* orthorhombic PbSnTe2 [Pmmn]: LDA calculated energy band gap 0.27 eV
* tetragonal Li2AlGaSe4 [I-4]: HSE06 mean atomic volume 23.3 Å3/atom
* tetragonal LuZr2N3 [I4/mmm]: PBEsol mean atomic volume 12.1 Å3/atom
* rhombohedral NaBi2TaO6 [R3], -3% biaxial strain parallel to (10-10): HSEsol calculated energy band gap 3.96 eV
* rhombohedral Zr2Ir3In2 [R-3m]: SevenNet-l3i5 (machine-learned potential) elastic constant C44 28.26 GPa, Hill-averaged Poisson ratio 0.387, aggregate compressional wave velocity V_P 4.031 km s⁻¹, isotropic aggregate V_S 1.730 km s⁻¹, Debye temperature from elastic constants 215.6 K
* Zr2TiAu [P4/mmm], +1.6% biaxial strain in the (100) plane: optB86b-vdW D(E) averaged from about 0.2 eV below to about 0.2 eV above E_F 0.905 states/eV per atom
* tetragonal PtRhB2 [I-4m2], under 4.5 GPa pressure: AM05 mean atomic volume 12.9 Å3/atom
* cubic TaNi2In [Fm-3m]: r²SCAN+rVV10 mean atomic volume 14.2 Å3/atom
* monoclinic NaFeS2 [C2/m]: HSE06 (remark: not the ground state; doubtful: it relaxed to a cell whose proportions differ from the given one's by over 8%) Debye temperature from elastic constants 339.8 K
* rhombohedral NaCa2CsCl6 [R3], in the NaSr2CsCl6 lattice: r²SCAN (remark: without LO-TO splitting) highest Γ-point phonon frequency 230 cm⁻¹
* TaRhRu [P63/mmc]: PET-OMat-S (machine-learned potential) mean atomic volume 15.4 Å3/atom
* rhombohedral ZnRhF6 [R-3]: r²SCAN mean atomic volume 12.2 Å3/atom
* MgZn5S3Se3 [P3m1]: CAM-B3LYP mean atomic volume 22.0 Å3/atom
* hexagonal ScSCl [P-6m2]: rev-vdW-DF2 mean atomic volume 26.5 Å3/atom
* rhombohedral CrMo3Ru2 [R-3m]: HSE06 lowest zone-centre optic mode frequency (negative when imaginary) 65.54 cm⁻¹
* cubic SrAgRhH6 [F-43m]: HSE06 calculated energy band gap 3.70 eV
* orthorhombic BaPdPt2O6 [Cmmm]: optB88-vdW D(E) averaged from about 0.2 eV below to about 0.2 eV above E_F 0.304 states/eV per atom
* Ag2ZnSiTe4 [I-42m]: PBEsol lowest zone-centre optic mode frequency (negative when imaginary) 35.19 cm⁻¹
* TaAuPtPd [I-4m2]: SevenNet-0 (machine-learned potential) K_0 241 GPa
* trigonal MgBeZn4Se6 [P3m1]: r²SCAN harmonic mean of the directional hole effective masses 0.397 m_e
* Bi3GaO [Pm-3m]: TPSS formation enthalpy -0.12 eV/atom
* cubic Hf2MoFe [Fm-3m]: HSE06 lowest zone-centre optic mode frequency (negative when imaginary) 147.9 cm⁻¹
* hexagonal Ti6AlSb2 [P-62m], in the Ti6SnSb2 lattice: r²SCAN+SOC D(E) averaged from about 0.2 eV below to about 0.2 eV above E_F 0.461 states/eV per atom
* trigonal Sc2LiGa3 [P3m1]: PBEsol mean atomic volume 17.3 Å3/atom
* Rb6ICl5 [P-62m]: HSE06 ρ 2.876 g/cm3, ⟨d_NN⟩ 3.321 angstrom, cell parameter a 8.131 angstrom, unit-cell parameter c 8.239 angstrom, I–neighbour distance averaged over the 6 closest atoms 3.567 angstrom, Cl–neighbour distance averaged over the 6 closest atoms 3.376 angstrom
* InAl3N2P2 [P3m1]: HSE06 formation enthalpy -0.48 eV/atom
* rhombohedral lead metastannate [R3m]: HSE12s mean atomic volume 13.6 Å3/atom [measured: PbSnO3 (Fd-3m): volume 15.39 Å³/atom (diffraction)]
* tetragonal YAgCuSi2 [I-4m2]: r²SCAN basal-plane resistivity due to electron-phonon scattering at room temperature 10.60 μΩ cm, phonon contribution to the c-axis resistivity at room temperature 11.85 μΩ cm, λ 0.199, electron mean free path λ (300 K) 19.23 nm
* rock-salt indium(III) phosphide [Fm-3m], -0.5% biaxial strain parallel to (110): GFN1-xTB (tight binding) E(ε) − E(0) 0.516 meV/atom, avg. in-plane stress (+ = tension) -0.925 GPa
* La3Zn2Ga [P4/mmm]: r²SCAN mean atomic volume 26.6 Å3/atom
* LaAg2Al2 [I4/mmm], +2% uniaxial strain along [110]: r²SCAN cell parameter a 4.567 angstrom, unit-cell parameter c 10.38 angstrom, ρ 6.269 g/cm3, ⟨d_NN⟩ 2.767 angstrom, shortest La nearest-neighbour distance 3.437 angstrom, maximum first-shell bond length around lanthanum 3.512 angstrom
* Ge2Bi2S2Te3 [R3m]: HISS+SOC (remark: doubtful: the gap is so narrow that the bands may be crossed or inverted) calculated lowest direct band-gap energy E_dir 0.142 eV